{"formula": "L10 CoPt", "sg": "P4/mmm", "xc": "BEEF-vdW", "volume [A^3/atom]": 13.7, "experiment": "volume = 13.34 Å³/atom (diffraction)"}
{"formula": "BaPt2In2", "sg": "I4/mmm", "case": "pressure: 3 GPa", "xc": "DFT-LDA", "calculated band-gap energy [eV]": 0.00}
{"formula": "B-type Sc2O3", "case": "+1.5% strain applied along the [001] axis", "xc": "rigid-ion Morse (force field)", "volume [A^3/atom]": 11.6, "experiment": "unstrained Sc2O3 (Ia-3): volume = 11.80 Å³/atom (diffraction)"}
{"formula": "K4OCl2", "sg": "I4/mmm", "xc": "N12", "remark": "doubtful", "mh* (harmonic average over directions) [m₀]": 1.633}
{"formula": "In5AlN5As", "sg": "P3m1", "xc": "HSE06 hybrid DFT", "density of states N(E) averaged over approximately EF ± 0.4 eV [states/eV per atom]": 0.080}
{"formula": "ordered In0.75Al0.25As0.5Sb0.5", "sg": "Cmm2", "xc": "HSE06 hybrid DFT", "cell parameter a [Å]": 8.775, "cell parameter along the b axis [Å]": 8.821, "c-axis length [Å]": 6.227, "D_calc [g cm⁻³]": 5.270, "average nearest-neighbour interatomic distance [Å]": 2.614, "average distance d_avg from Sb to the 4 nearest atoms [Å]": 2.758}
{"formula": "BaSrCdSb2", "sg": "Cm", "xc": "rMGGAC", "mh* (harmonic average over directions) [m₀]": 0.347}
{"formula": "AlLaSn", "sg": "I4/mmm", "xc": "r2SCAN meta-GGA", "volume [A^3/atom]": 26.8}
{"formula": "YRhTe", "sg": "F-43m", "xc": "DFT-LDA", "ΔHf [eV per atom]": -1.18}
{"formula": "Fr2K2OCl2", "sg": "I4/mmm", "xc": "optPBE-vdW", "c33 [GPa]": 27.33, "c44 [GPa]": 0.55, "ν_VRH": 0.367}
{"formula": "GaIn3As4", "sg": "P2/m", "case": "at 6 GPa", "xc": "HSEsol", "density of states N(E) averaged over approximately EF ± 0.2 eV [states/eV per atom]": 0.257}
{"formula": "HfAgZn2", "sg": "F-43m", "xc": "HSE12", "min. optical phonon freq. at Γ (imag. as negative) [1/cm]": 129.1}
{"formula": "Sr2CaSe3", "sg": "P-3m1", "xc": "HSE06 hybrid DFT", "calculated band-gap energy [eV]": 3.06}
{"formula": "Ti2W5", "sg": "R-3m", "xc": "HSE06 hybrid DFT", "density of states N(E) averaged over approximately EF ± 0.2 eV [states/eV per atom]": 0.666}
{"formula": "Ni2In3", "sg": "P-3m1", "case": "ε_biax = +2% in the (11-20) plane", "xc": "HSE06 hybrid DFT", "remark": "doubtful", "strain-induced change in total energy [meV per atom]": 7.456}
{"formula": "Y3SbSe2", "sg": "Immm", "xc": "DFT (PBEsol)", "ΔHf [eV per atom]": -1.64}
{"formula": "Pd2Zn3", "sg": "P-3m1", "xc": "optB88-vdW", "density of states N(E) averaged over approximately EF ± 0.2 eV [states/eV per atom]": 0.366}
{"formula": "GeS2", "sg": "Pna21", "xc": "DFT-LDA", "calculated band-gap energy [eV]": 1.94, "experiment": "GeS2 (amorphous): optical gap = 3.07 eV (298 K, Tauc gap)"}
{"formula": "LaYPd2", "sg": "Amm2", "xc": "SevenNet-0 (machine-learned potential)", "volume [A^3/atom]": 24.2}
{"formula": "L12 PtPd3", "case": "ε_biax = -1% in the (001) plane", "xc": "EAM (force field)", "strain-induced change in total energy [meV per atom]": 1.826, "average in-plane stress (σxx + σyy)/2 (tensile > 0) [GPa]": -2.030}
{"formula": "CdIn2SiN4", "sg": "I-42m", "xc": "evGW@r2SCAN", "calculated lowest direct band-gap energy E_dir [eV]": 2.131}
{"formula": "BaCo2Si2", "sg": "I4/mmm", "xc": "DFT (PBEsol)", "remark": "without LO-TO splitting", "highest-frequency Γ mode without LO–TO splitting [1/cm]": 407}
{"formula": "TaGa", "sg": "Cmcm", "xc": "MS0", "volume [A^3/atom]": 15.9}
{"formula": "Ti4In3", "sg": "P6/mmm", "xc": "HSE12s+SOC", "remark": "without LO-TO splitting", "highest-frequency Γ mode without LO–TO splitting [1/cm]": 284}